According to PET-OMat-S (machine-learned potential), GaMo4Te8 (F-43m) (+2% biaxial strain parallel to (001)) has an energy difference ΔE with respect to the unstrained lattice of 6.987 meV per atom and a mean in-plane stress (negative in compression) of 2.107 GPa. According to WC, Lu2Y2La2O9 (P3m1) (+2.4% strain applied along the [0001] axis) has a theoretical band gap of 3.48 eV. At the SevenNet-0+D3(BJ) (machine-learned potential) level, HfZrTi2Se8 (Cmm2) shows a wavenumber of the lowest-lying optical phonon at the Brillouin zone centre (negative if imaginary) of -29.02 cm⁻¹. At the MS2 level, Pt shows a cell volume per atom of 14.9 Å³ per atom. Measurements on Pt (Fm-3m) find a volume of 15.09 Å³/atom (diffraction). According to DFT-PBE, PbSn2Si (P3m1) has a cell volume per atom of 33.4 Å³ per atom. At the DFT-PBE level, Sr2N (R-3m) shows a ΔE_f of -0.55 eV per atom. According to DFT-PBE, HfGeSi2O8 (Imm2) has a ΔE_f of -2.43 eV per atom. At the DFT-PBEsol level, RhHf2 (I4/mcm) (remark: without LO-TO splitting) shows a highest optical phonon frequency at Γ of 223 cm⁻¹. At the DFT-PBEsol level, TiRuSi4 (R-3m) (using the RuCoSi4 cell parameters) shows a mean NN distance of 2.330 Å and a ⟨d⟩ from the Ti site to its 8 NNs of 2.428 Å. At the SevenNet-0+D3(BJ) (machine-learned potential) level, TiO2 (P42/nmc) (at 6 GPa) shows a H − H_fluorite of -59.93 meV per atom. At the RPBE level, ordered Ca0.5Sr0.5TiO3 (P4/mmm) (remark: doubtful) shows a m_h* (harmonic average over directions) of 1.184 m_e. According to HSE06@PBE, Al2BiLaO6 (P4/mmm) has a theoretical band gap of 4.59 eV. According to PET-OMat-S (machine-learned potential), Ga2Cu3Ti3B (Amm2) (remark: without LO-TO splitting) has a highest optical phonon frequency at Γ of 495 cm⁻¹. According to DFT (LDA), ordered Bi2Se0.75S0.25 (P3m1) has a density of states N(E) averaged over approximately E_F ± 0.4 eV of 0.411 states/eV per atom. According to PET-OMat-S (machine-learned potential), NiRuGeSi (P21) (+1% strain applied along the [010] axis) has an energy difference ΔE with respect to the unstrained lattice of 0.616 meV per atom and a uniaxial stress σ (positive in tension) of 1.477 GPa. According to SevenNet-l3i5 (machine-learned potential), As3GaN4 (P3m1) has a cell volume per atom of 15.5 Å³ per atom. According to DFT-PBE, ordered Sn0.125Si0.875 (Pm) (using the GeSi7 cell parameters) has a bulk modulus of 101 GPa. At the DFT-PBEsol level, NbMn2TiO8 (Cmmm) (using the TiV2NbO8 cell parameters) shows a density of states N(E) averaged over approximately E_F ± 0.4 eV of 0.399 states/eV per atom and a spin polarisation near the Fermi level of -21.18 %. At the DFT (LDA) level, GaInCdO4 (Imma) (-1.5% biaxial strain parallel to (100)) shows a m_h* (harmonic average over directions) of 1.276 m_e. At the SevenNet-0 (machine-learned potential) level, Al3Zr10As3 (P-62m) shows a ΔE_f of -0.71 eV per atom. According to DFT-PBEsol, ordered PbS0.5Se0.5 (R-3m) has a cell volume per atom of 27.0 Å³ per atom. At the rev-vdW-DF2 level, ordered W0.5Mo0.5STe (P-6m2) (remark: doubtful) shows a G_VRH of 33.26 GPa, an E_Hill of 81.96 GPa, an elastic constant C11 of 174.1 GPa, an elastic constant C12 of 51.51 GPa, an elastic constant C13 of 12.06 GPa and an elastic constant C33 of 52.00 GPa. According to PET-MAD-S 1.6 (machine-learned potential), AgHgBr2 (R3m) (remark: doubtful: it relaxed to a cell whose proportions differ from the given one's by over 8%) has a cell volume per atom of 33.1 Å³ per atom. According to PET-OMat-S (machine-learned potential), Sn2NP (R-3m) has a bulk modulus of 92 GPa. According to DFT (LDA), SnHf (Pm-3m) (remark: doubtful: it includes the strain energy of another functional's geometry) has an energy relative to the P213 phase of 195.5 meV per atom. According to PBE+D3(BJ), MnBi2Te4 (R-3m) (-1.5% uniaxial strain along [11-20]) has a cell volume per atom of 30.3 Å³ per atom. Experimentally, unstrained MnBi2Te4 (R-3m) has a volume of 31.69 Å³/atom (diffraction). At the DFT-PBE level, monoclinic WO3 (P21/c) (-1.6% strain applied along the [001] axis) shows a unit-cell parameter c of 7.743 Å. As measured, WO3 (monoclinic, P21/c) has a = 7.297, b = 7.528, c = 7.68 Å (powder, P21/n setting, XRD Rietveld refinement, on the paper's own axes). At the DFT (r2SCAN) level, Li8PtO6 (R-3) (at 2.5 GPa) shows a cell parameter a of 5.371 Å, a unit-cell parameter c of 14.80 Å, a density of 4.670 g/cm^3 and a mean NN distance of 1.895 Å. When Li8PtO6 (Li8SnO6 type, R-3) at ambient pressure is measured, a = 5.415, c = 15.014 Å. At the DFT-PBE level, CoCsCl3 (P63/mmc) (remark: doubtful) shows a largest local magnetic moment (spin contribution) of 2.479 μB. As measured, it has an ordered moment of 3.11 μB (single crystal, for Co, neutron diffraction). At the MACE-MPA-0 (machine-learned potential) level, GeSi2 (I-4m2) (-0.5% biaxial strain parallel to (001)) shows a wavenumber of the lowest-lying optical phonon at the Brillouin zone centre (negative if imaginary) of 105.5 cm⁻¹. According to PBE+D3, Mg3PAs (Pmm2) has a cell volume per atom of 22.9 Å³ per atom. At the DFT-PBE level, alpha-Zn3P2 (P42/nmc) (+1.6% uniaxial deformation along [100], cell otherwise fixed) shows a theoretical band gap of 0.25 eV. When unstrained Zn3P2 (P42/nmc) is measured, the band gap is 1.5 eV (300 K, direct).